Computed values

Compound	Space group	Case	Functional	Remark	Calculated minimum direct band gap [eV]	measured
ordered Mg₀.₅Cd₀.₅SnO₃	R3	(0001)-plane biaxial strain: +1%	GGA-PBEsol	-	1.717	-
CdGeO₂	Pnma	-	rev-vdW-DF2	-	2.049	-
cubic strontium fluoride	-	-	HSE	-	9.171	-
ordered Sn₀.₅Si₀.₅C	P6₃mc	(0001)-plane biaxial strain: -2.4%	GW (G0W0@PBE)	-	2.723	-
ordered W₀.₇₅Mo₀.₂₅O₃	P4/mmm	at 3 GPa	GGA-PBE	-	0.338	-
Sn4Ge4Te9S3	P1	-1.5% uniaxial strain along [100]	HSE06@PBE	-	0.859	-
SiS2	-	sheet	PBE+SOC	-	2.242	-
scandium tantalate	P4̄m2	-	GW (G0W0@PBE)	-	4.355	-
HgZnSe2	P2	-	GGA-PBEsol	doubtful: the gap is so narrow that the bands may be crossed or inverted	0.242	-
NaCuMgTe₂	P4̄m2	-	GGA-PBE	-	1.083	-
ordered Ga₀.₇₅Al₀.₂₅As	P3m1	-	GGA-PBE	-	0.410	Ga0.75Al0.25As (alloy, F-43m): band gap = 1.81 eV (film, 300 K, direct, reflectivity)
ordered Y₃Sc₀.₅In₀.₅N₄	C2/m	uniaxial strain ε = +1.5% along [100]	GGA-PBEsol	-	0.643	-
Cd2HgTe3	C222	-	GGA-PBE	doubtful: the gap is so narrow that the bands may be crossed or inverted	0.058	-
GaAlO3	R3c	-2% uniaxial strain along [0001]	SCAN	-	4.368	GaAlO3 (alloy, R-3c): band gap = 6.45 eV (film, XPS energy-loss onset)
anatase TiO2	I41/amd	-1.6% biaxial strain in the (100) plane	DFT-LDA	-	2.382	unstrained TiO2 (anatase, I41/amd): smallest direct gap = 3.5 eV
InAl₂Sb₃	P3m1	at 1.5 GPa	HSE06@PBE	-	1.546	-
As2STe2	Cm	on the lattice of Sb2STe2	rev-vdW-DF2	doubtful: the gap is so narrow that the bands may be crossed or inverted	0.244	-
anti-Ruddlesden-Popper Ba₄Sb₂O	I4/mmm	-	HSE06@PBE	-	1.215	-
hafnium silicate	C2	-	LAK	-	4.868	-
Y2Sc2InN5	I4mm	+2% biaxial strain in the (001) plane, other dimensions held	GGA-PBE	-	0.380	-
ordered Mg₀.₅Zn₀.₅O	R3̄m	-	LDA+U	-	2.755	Mg0.5Zn0.5O (alloy, P63mc): band gap = 4.5 eV (film)
YAlN2	P4/mmm	-	GW (G0W0@PBE)	-	0.828	-
c-boron phosphide	-	-	HSEsol	-	4.343	BP (F-43m): smallest direct gap = 4.25 eV (film, photo- and electroreflectance)
ordered Rb₀.₅K₀.₅Au₃S₂	Cm	-	PBEsol+D3(BJ)	-	1.379	-